First-principles data

## tetrataenite (NiFe)
AM05 results
remark: doubtful: it includes the strain energy of another functional's geometry
enthalpy of formation: -0.1 eV per atom

## Zn10S6TeSe3 [P1]
PET-OMat-S+D3(BJ) (machine-learned potential) results
enthalpy of formation: -0.7 eV per atom

## tetragonal Sn2Hf3Ca3C2 [P-4m2]
PET-OMAD-S (machine-learned potential) results
enthalpy of formation: -0.4 eV per atom

## HfTiO4 [I41md]
DFT (PBEsol) results
enthalpy of formation: -3.4 eV per atom
experiment: HfTiO4 (orthorhombic alpha-PbO2 type, disordered, Pbcn): formation enthalpy -2034 kJ/mol (powder, 298 K, oxide-melt solution calorimetry with tabulated oxide enthalpies)

## Al4As2PSb [Pm]
PET-MAD-S 1.6 (machine-learned potential) results
enthalpy of formation: -0.5 eV per atom

## monoclinic Ni2GeSi [P2_1/m]
DFT (LDA) results
remark: doubtful: it includes the strain energy of another functional's geometry
enthalpy of formation: -0.4 eV per atom

## orthorhombic RuWO4 [Cmmm]
DFT (PBEsol) results
enthalpy of formation: -1.6 eV per atom

## monoclinic Cu5Ni [C2/m]
DFT (LDA) results
remark: doubtful: it includes the strain energy of another functional's geometry
enthalpy of formation: 0.0 eV per atom